Computed values

formula & symmetry & system & experiment & theory & remark & result \\
\hline
MgGa2Si2 & I4/mmm & - & - & mBEEF & - & N(E) within ~0.2 eV of E$_{F}$ 0.317 states/eV per atom \\
Ga$_{2}$PSb & P3m1, No. 156 & +1% axial strain along [1$\bar{1}$00] at fixed cross-section & - & r2SCAN+SOC & - & N(E) within ~0.2 eV of E$_{F}$ 0.024 states/eV per atom \\
NiPt & R$\bar{3}$m, No. 166 & +1.5% (10$\bar{1}$0) biaxial strain & unstrained Ni0.5Pt0.5 (alloy, Fm-3m): ordered moment 0.28 μB (for Ni, magnetic diffuse neutron scattering) & DFT-LDA & - & N(E) within ~0.2 eV of E$_{F}$ 1.648 states/eV per atom; mean magnitude of the group velocity on the Fermi surface 3.091 10⁵ m/s; spin polarization near the Fermi level -67.39 %; largest on-site spin moment 0.761 Bohr magnetons \\
Mg2ScPd3 & P4/mmm & +3% uniaxial strain along [110], other dimensions held & - & rev-vdW-DF2 & - & N(E) within ~0.2 eV of E$_{F}$ 0.473 states/eV per atom; strain energy E$_{s}$ 7.914 meV/atom; uniaxial stress (tension positive) 4.758 GPa \\
IrCo3Al4 & P4/mmm & - & - & r²SCAN & - & N(E) within ~0.2 eV of E$_{F}$ 0.441 states/eV per atom \\
CsRbO2Cl & Cm & - & - & SOGGA & - & N(E) within ~0.2 eV of E$_{F}$ 1.820 states/eV per atom \\
NbRuSi & P$\bar{6}$m2, No. 187 & constrained to the NbRuGe lattice & - & SCAN & - & N(E) within ~0.2 eV of E$_{F}$ 0.488 states/eV per atom; mean magnitude of the group velocity on the Fermi surface 5.697 10⁵ m/s \\
MgSc$_{2}$Co$_{2}$ & Immm, No. 71 & at 1.5 GPa & - & GGA-PBEsol & - & N(E) within ~0.2 eV of E$_{F}$ 0.683 states/eV per atom \\
CuAsTe & P$\bar{3}$m1, No. 164 & - & - & r²SCAN & - & N(E) within ~0.2 eV of E$_{F}$ 0.311 states/eV per atom \\
Rh & Fm-3m & - & - & r2SCAN-L & - & N(E) within ~0.2 eV of E$_{F}$ 1.386 states/eV per atom; mean magnitude of the group velocity on the Fermi surface 5.845 10⁵ m/s \\
AgCu$_{5}$ & P4/mmm, No. 123 & at 5 GPa & - & rev-vdW-DF2 & - & N(E) within ~0.2 eV of E$_{F}$ 0.296 states/eV per atom \\
MgZr$_{2}$Ti & P4/mmm, No. 123 & - & - & TPSS & - & N(E) within ~0.2 eV of E$_{F}$ 0.931 states/eV per atom \\
BaAgSn & Imm2, No. 44 & - & - & MS1 & - & N(E) within ~0.2 eV of E$_{F}$ 0.312 states/eV per atom \\
Sn$_{3}$Ge$_{6}$Si & R3m, No. 160 & - & - & r2SCAN+rVV10 & - & N(E) within ~0.2 eV of E$_{F}$ 0.032 states/eV per atom \\
SrSbAs & Cmcm, No. 63 & - & - & GGA-PBEsol & doubtful & N(E) within ~0.2 eV of E$_{F}$ 0.288 states/eV per atom \\
Hf$_{3}$S$_{2}$SeTe$_{3}$ & R3, No. 146 & -1% (0001) biaxial strain & - & HSE06+D3(BJ) & - & N(E) within ~0.2 eV of E$_{F}$ 0.081 states/eV per atom; strain energy E$_{s}$ 2.028 meV/atom; avg. in-plane stress (+ = tension) -1.218 GPa \\